At the LDA level, trigonal tellurium (space group P3_121) (+1.5% uniaxial strain along [11-20], other dimensions held) (remark: without LO-TO splitting) shows a top zone-centre optical mode of 125 cm^-1. As measured, unstrained Te (crystalline tellurium, P3121) has a highest zone-centre phonon of 142 cm⁻¹ (Raman scattering).
According to PBEsol, lithium orthothiophosphate (space group I-42m) (remark: without LO-TO splitting) has a top zone-centre optical mode of 529 cm^-1.
At the PET-OMat-S (machine-learned potential) level, Zr2TiN3 (space group Immm) (remark: without LO-TO splitting) shows a top zone-centre optical mode of 543 cm^-1.
At the MACE-MPA-0 (machine-learned potential) level, Sn5S3Se2 (space group Imm2) (remark: without LO-TO splitting) shows a top zone-centre optical mode of 226 cm^-1.
At the MACE-MPA-0 (machine-learned potential) level, LiIn (space group Pm-3m) (remark: without LO-TO splitting) shows a top zone-centre optical mode of 281 cm^-1.
According to PBEsol, In2AlP2As (space group Cm) (+2% uniaxial strain along [010], other dimensions held) (remark: without LO-TO splitting) has a top zone-centre optical mode of 405 cm^-1.
According to GFN1-xTB (tight binding), ordered Hf0.2Ti0.8N (space group I4/m) (remark: without LO-TO splitting) has a top zone-centre optical mode of 501 cm^-1.
At the PBE level, zinc blende Si0.5Ge0.5 (+0.75% biaxial strain in the (001) plane) (remark: without LO-TO splitting) shows a top zone-centre optical mode of 397 cm^-1. Measurements on Si0.5Ge0.5 (diamond-type random alloy, Fd-3m) find a highest zone-centre phonon of 490 cm⁻¹ (film, 300 K, Raman scattering).
According to PBE, Ba6SnPbO2 (space group Fm-3m) (remark: without LO-TO splitting) has a top zone-centre optical mode of 281 cm^-1.
At the CHGNet 0.3.0 (machine-learned potential) level, an atomically thin sheet of GeSSe (+2.4% uniaxial strain in its plane, at right angles to a shortest lattice vector) (remark: without LO-TO splitting) shows a top zone-centre optical mode of 271 cm^-1.
According to MACE-MPA-0 (machine-learned potential), BaMgGa4 (space group Pmmm) (remark: without LO-TO splitting) has a top zone-centre optical mode of 244 cm^-1.
According to MACE-MPA-0 (machine-learned potential), VAsF (space group Cmmm) (remark: not the ground state; without LO-TO splitting) has a top zone-centre optical mode of 394 cm^-1.